First-principles data

We ran r2SCAN+rVV10 on cubic OSZr and found that its volume per atom is 15.5 A^3/atom. In the lab, it shows a volume of 15.40 Å³/atom (diffraction). We ran r2SCAN+rVV10 on GeTe6Ti (C2/m) and found that its net magnetic moment μ is 0.00 μ_B/atom.